Simulation summary

Task: estimate the r²SCAN+U shifted to the HSE06 gap result for Mg1 Mo2 O4 (space group Cm).
Answer: refractive index at long wavelengths 2.27, electronic permittivity 5.16, refractive index at 589 nm 2.39, birefringence at long wavelengths 0.106, birefringence at 589 nm 0.133 and onset of direct absorption at 1 per μm 2.68 eV

Q: What does r²SCAN+U shifted to the HSE06 gap give for F5 Ni1 Y1 (space group C2/c)?
A: The refractive index at long wavelengths is 1.48, the electronic permittivity is 2.19, the refractive index at 589 nm is 1.49, the birefringence at long wavelengths is 0.022, the birefringence at 589 nm is 0.023 and the Abbe number is 79.

Q: What does r²SCAN shifted to the HSE06 gap give for Hg1 Li1 Na1 O2 (space group P3m1)?
A: The refractive index at long wavelengths is 2.23, the electronic permittivity is 4.99, the refractive index at 589 nm is 2.40, the birefringence at long wavelengths is 0.229, the birefringence at 589 nm is 0.698 and the onset of direct absorption at 1 per μm is 1.43 eV.

Task: estimate the r²SCAN+rVV10 shifted to the HSE06 gap result for Cs2 S4 Sr1 Zn2 (space group C2/m).
Answer: refractive index at long wavelengths 2.08, electronic permittivity 4.33, refractive index at 589 nm 2.15, birefringence at long wavelengths 0.052, birefringence at 589 nm 0.058 and Abbe number 20

Task: estimate the r²SCAN+rVV10 shifted to the HSE06 gap result for C$_{20}$H$_{14}$F$_{4}$N$_{4}$O$_{2}$ (space group P$\bar{1}$).
Answer: refractive index at long wavelengths 1.76, electronic permittivity 3.11, refractive index at 589 nm 1.80, birefringence at long wavelengths 0.277, birefringence at 589 nm 0.301 and Abbe number 27

Task: estimate the r²SCAN+rVV10 shifted to the HSE06 gap result for C$_{8}$H$_{10}$O$_{8}$P$_{2}$U (space group P2$_{1}$/c).
Answer: refractive index at long wavelengths 1.74, electronic permittivity 3.01, refractive index at 589 nm 1.77, birefringence at long wavelengths 0.161, birefringence at 589 nm 0.176 and Abbe number 28

Task: estimate the r²SCAN+U+rVV10 shifted to the HSE06 gap result for K3Mn2Br2Cl5 (space group I4/mmm).
Answer: refractive index at long wavelengths 1.72, electronic permittivity 2.96, refractive index at 589 nm 1.75, birefringence at long wavelengths 0.010, birefringence at 589 nm 0.011 and Abbe number 37

Q: What does r²SCAN+U shifted to the HSE06 gap give for F6 K1 Ni1 Tl1 (space group P$\bar{3}$1c)?
A: The refractive index at long wavelengths is 1.50, the electronic permittivity is 2.25, the refractive index at 589 nm is 1.52, the birefringence at long wavelengths is 0.048, the birefringence at 589 nm is 0.054 and the Abbe number is 39.

Q: What does r²SCAN shifted to the HSE06 gap give for Na4Be3O5 (space group C2/c)?
A: The refractive index at long wavelengths is 1.56, the electronic permittivity is 2.42, the refractive index at 589 nm is 1.57, the birefringence at long wavelengths is 0.009, the birefringence at 589 nm is 0.010 and the Abbe number is 47.

Task: estimate the r²SCAN shifted to the HSE06 gap result for Ba1 F5 Sb1 (space group Pbcm).
Answer: refractive index at long wavelengths 1.60, electronic permittivity 2.55, refractive index at 589 nm 1.62, birefringence at long wavelengths 0.041, birefringence at 589 nm 0.043 and Abbe number 47

Task: estimate the r²SCAN shifted to the HSE06 gap result for Np1 O6 Sc1 Y1 (space group P$\bar{3}$1c).
Answer: refractive index at long wavelengths 2.06, electronic permittivity 4.22, refractive index at 589 nm 2.11, birefringence at long wavelengths 0.157, birefringence at 589 nm 0.172 and Abbe number 29

Task: estimate the r²SCAN+U shifted to the HSE06 gap result for lead cobalt tungstate (space group C2/m).
Answer: refractive index at long wavelengths 2.51, electronic permittivity 6.30, refractive index at 589 nm 2.64, birefringence at long wavelengths 0.045, birefringence at 589 nm 0.058 and Abbe number 15

When CdAs2 (I4122) is measured, the electronic permittivity is 10 (high-frequency reflectivity) and the size of the birefringence is 0.3 (at 10000 nm, optically positive, infrared dispersion of the refractive indices).
Task: estimate the r²SCAN+rVV10 shifted to the HSE06 gap result for CdAs2 (space group P21/c).
Answer: refractive index at long wavelengths 3.34, electronic permittivity 11.2, refractive index at 589 nm 3.71, birefringence at long wavelengths 0.460, birefringence at 589 nm 0.413 and onset of direct absorption at 1 per μm 0.67 eV

Q: What does r²SCAN+U+rVV10 shifted to the HSE06 gap give for Cl5 Ga1 Mn1 (space group C2/c)?
A: The refractive index at long wavelengths is 1.77, the electronic permittivity is 3.12, the refractive index at 589 nm is 1.80, the birefringence at long wavelengths is 0.046, the birefringence at 589 nm is 0.051 and the Abbe number is 34.

Task: estimate the r²SCAN shifted to the HSE06 gap result for H8 Mg1 Na6 (space group Fm$\bar{3}$m).
Answer: refractive index at long wavelengths 1.64, electronic permittivity 2.69, refractive index at 589 nm 1.68, Abbe number 21, onset of direct absorption at 1 per μm 4.96 eV and calculated onset above band gap 0.31 eV

Task: estimate the r²SCAN+rVV10 shifted to the HSE06 gap result for Bi1 Cl2 Zr1 (space group P$\bar{1}$).
Answer: refractive index at long wavelengths 3.52, electronic permittivity 12.4, birefringence at long wavelengths 1.809, birefringence at 589 nm 0.748, onset of direct absorption at 1 per μm 0.93 eV and calculated onset above band gap 0.15 eV